First-principles data

Compound & Symmetry & Case & Method & Remark & Result & experiment \\
\hline
CaZnP & C2/m & - & SCAN & doubtful: it includes the strain energy of another functional's geometry & ΔH_f -0.87 eV per atom & - \\
monoclinic Sc2ZrPdPt2 & C2/c & - & hybrid DFT (HSE06) & - & mean density of states in a window of roughly ±0.4 eV centred on E_F 0.379 states/eV per atom & - \\
tetragonal ordered Zn0.5Cd0.5O & P4/mmm & +3.6% uniaxial strain along [001], other dimensions held & PBEsol+U & - & mean density of states in a window of roughly ±0.2 eV centred on E_F 0.078 states/eV per atom; strain energy per atom 8.997 meV per atom; uniaxial stress (+ tensile, − compressive) 6.984 GPa & - \\
VNbN2 & Pmm2 & - & DFT-PBEsol & - & bulk modulus 339 GPa & - \\
ZnAl2SnO6 & R3 & - & QSGW & - & calculated energy gap 6.11 eV & - \\
orthorhombic Pt2Cu3Ni3 & Fmmm & - & BEEF-vdW & - & total magnetic moment per atom 0.18 μB per atom & - \\
Ti4InC2S & P-6m2 & - & r2SCAN+rVV10 & - & calculated energy gap 0.00 eV & - \\
monoclinic Nb6C2ON3 & Cm & -2.4% biaxial strain in the (001) plane & DFT (r2SCAN) & without LO-TO splitting & highest-frequency Γ mode without LO–TO splitting 752 cm-1 & - \\
rhombohedral MgCdSTe & R3m & - & DFT-PBEsol & without LO-TO splitting & highest-frequency Γ mode without LO–TO splitting 276 cm-1 & - \\
cubic RbAu & Fm-3m & - & hybrid DFT (HSE06) & - & volume per atom 45.5 Å³ per atom & RbAu (Pm-3m): volume = 34.64 Å³/atom (diffraction) \\
cubic MnPd2Cu & Fm-3m & - & hybrid DFT (HSE06) & - & total magnetic moment per atom 1.21 μB per atom & - \\
tetragonal Ag2LiAsTe4 & I-4 & - & DFT (r2SCAN) & - & frequency of the highest optical mode at Γ in the computed cell 341.6 cm-1 & - \\
orthorhombic In6P5As & C222 & - & DFT (r2SCAN) & - & ΔH_f -0.38 eV per atom & - \\
wurtzite MgSe & P63mc & - & DFT-PBEsol & without LO-TO splitting & highest-frequency Γ mode without LO–TO splitting 287 cm-1 & - \\
trigonal HfV2Rh9 & P-3m1 & +0.8% biaxial strain in the (0001) plane & MACE-MPA-0 (machine-learned potential) & without LO-TO splitting & highest-frequency Γ mode without LO–TO splitting 228 cm-1 & - \\
trigonal Hf3C2N & P-3m1 & - & MACE-MPA-0 (machine-learned potential) & - & G_VRH 190.6 GPa; aggregate Young's modulus Y (VRH) 463.9 GPa; elastic stiffness constant C11 544.0 GPa; elastic stiffness constant C12 157.0 GPa; elastic stiffness constant C13 142.6 GPa; elastic stiffness constant C33 489.2 GPa & - \\
AuZn5 & P-62m & at 7.5 GPa & DFT (r2SCAN) & - & volume change -5.629 % & - \\
hexagonal MoAlB4 & P6/mmm & - & DFT (r2SCAN) & - & lowest optical-branch frequency at the BZ center (negative for an imaginary mode) 144.6 cm-1 & - \\
HfZrNi4B4 & Cmmm & +2.4% shear strain between [001] and [010] & PET-MAD-S 1.6 (machine-learned potential) & without LO-TO splitting & highest-frequency Γ mode without LO–TO splitting 553 cm-1 & - \\
tetragonal Mg4Zn3O7 & I4/mmm & - & AM05 & - & electron band mass 0.34 mₑ & - \\
cubic BN & - & - & revM11 & - & calculated energy gap 11.34 eV & band gap = 6.4 eV (zincblende, 300 K) \\
tetragonal K2NaNbO4 & I-4 & - & MACE-MPA-0 (machine-learned potential) & - & bulk modulus 33 GPa & - \\
tetragonal Sr2CuZnO4 & P4/mmm & +1% biaxial strain in the (001) plane & DFT (r2SCAN) & - & mean density of states in a window of roughly ±0.2 eV centred on E_F 0.088 states/eV per atom; strain energy per atom 2.088 meV per atom; direction-averaged in-plane stress σ_ip (positive for tension) 2.062 GPa & - \\
tetragonal B2NP & I-42d & - & GFN1-xTB (tight binding) & - & elastic stiffness constant C13 138.8 GPa; elastic stiffness constant C33 442.6 GPa; elastic stiffness constant C44 242.9 GPa; Hill-averaged Poisson ratio 0.171; H_V (empirical estimate) 30.98 GPa; longitudinal sound velocity v_l (polycrystalline) 12.74 km/s & - \\